- Mo3.75Ta1.25Si3 (space group I4/mcm, #140), random substitutional alloy: r2SCAN volume 14.6 Å^3/atom
- NiLuO3 (space group Imma, #74): r2SCAN volume 10.3 Å^3/atom [lab value: NiLuO3 (P21/c): volume = 10.31 Å³/atom (diffraction)]
- InAsSe (space group Pnma, #62): r2SCAN+rVV10 volume 26.8 Å^3/atom
- NiPtBi4 (space group P2/m): r2SCAN+rVV10 volume 25.6 Å^3/atom
- GaAg9S6 (space group P1, #1): r2SCAN volume 19.7 Å^3/atom
- Pb0.733Y0.267Te (space group Fm-3m, #225), random substitutional alloy: r2SCAN+rVV10 (remark: The cell didn't keep the structure that is given, since its atoms moved up to 1.7 Å from their sites, so its values are those of a distorted form) volume 33.6 Å^3/atom
- Sn0.636Zr0.364Se2 (space group P-3m1, #164), random substitutional alloy: r2SCAN+rVV10 volume 26.4 Å^3/atom
- Os2AgO2Br6 (space group Cm, #8): r2SCAN+rVV10 volume 22.8 Å^3/atom
- ZnYPO (space group R-3m, #166): r2SCAN volume 16.4 Å^3/atom
- Zn0.75Mn0.25V2O4 (space group I41/a, #88), random substitutional alloy: r2SCAN+U volume 10.8 Å^3/atom
- YGd3O6 (space group R-3, #148): r2SCAN volume 15.6 Å^3/atom
- ZnSnSb0.75P1.25 (space group I-42d, #122), random substitutional alloy: r2SCAN+rVV10 volume 25.3 Å^3/atom